DFT results

Within MS-B86bl, intermetallic LaYPt2 (Amm2) (+1.6% biaxial strain in the (001) plane) is found to have a DOS near E_F (about ±0.2 eV) of 0.657 states/eV per atom, a mean Fermi velocity ⟨v_F⟩ of 4.699 10⁵ m/s, a ΔE vs. the undeformed cell of 4.344 meV/atom and a half-trace of the in-plane stress tensor (compression negative) of 1.843 GPa.
NaHgI3 (C2/m) was studied in DFT (LDA) (remark: doubtful: it includes the strain energy of another functional's geometry), where its ΔH_f equals -0.96 eV/atom.
When unstrained HfGe2 (Cmcm) is measured, the resistivity is 170 μΩ cm (polycrystal, 293 K, four-probe). Within DFT-r2SCAN, hafnium germanide (HfGe2) (Fddd) (on the lattice of TiGe2) is found to have an intrinsic resistivity at 300 K of 10.0 μΩ·cm.
yttrium scandium carbide (YScC) (P2/m) was studied in DFT-r2SCAN (remark: without LO-TO splitting), where its highest optical phonon frequency at Γ equals 544 1/cm.
calcium tin oxide (CaSn2O5) (Cmcm) was studied in DFT-HSE06, where its volume equals 14.2 Å³/atom.
HfTaPt4 (Cmmm) was studied in DFT-PBEsol, where its calculated VBM–CBM gap equals 0.00 eV.
Within HISS, intermetallic Sc2CoIn (P4/mmm) (-1.5% biaxial strain in the (100) plane) is found to have a DOS near E_F (about ±0.2 eV) of 0.311 states/eV per atom, a spin polarisation near the Fermi level of 8.54 %, a highest spin magnetic moment among all atomic sites of 1.847 μ_B, a ΔE vs. the undeformed cell of 2.742 meV/atom and a half-trace of the in-plane stress tensor (compression negative) of -1.682 GPa.
Within rev-vdW-DF2, Ba4ZnCd (Cmmm) is found to have a calculated VBM–CBM gap of 0.00 eV.
Mg2SSe (R-3m) was studied in DFT-HSE06, where its calculated smallest valence-to-conduction band gap at the same k-point equals 3.702 eV.
In2AlGaN2Sb2 (Pm) was studied in DFT-r2SCAN, where its DOS near E_F (about ±0.2 eV) equals 0.166 states/eV per atom.
Within DFT-HSE06, magnesium silver platinum antimonide (Mg4AgPt3Sb4) (P-43m) (remark: doubtful: it includes the strain energy of another functional's geometry) is found to have a mixing energy relative to MgPtSb and MgAgSb in the F-43m structure of 0.924 meV/atom.
intermetallic Sr2PtAl (R3m) (+2% uniaxial strain along [11-20]) was studied in DFT-HSE06, where its calculated VBM–CBM gap equals 0.00 eV.
Within vdW-DF3-opt1, Sr2Al2Si2P5N (P1) (remark: doubtful: it includes the strain energy of another functional's geometry) is found to have a mixing energy relative to SrAlSiN3 and SrAlSiP3 in the P21 structure of 26.41 meV/atom.
In3SbP2As2 (Amm2) (on the lattice of In3GaP2As2) was studied in DFT-r2SCAN, where its DOS near E_F (about ±0.2 eV) equals 0.233 states/eV per atom.
Within DFT-r2SCAN, LaPdGeP (P4/nmm) is found to have a ΔH_f of -1.08 eV/atom.
Within BEEF-vdW, palladium silver oxide (PdAgO2) (Pmmm) is found to have a frequency of the lowest Γ-point optical mode (negative values denote imaginary frequencies) of 104.0 1/cm.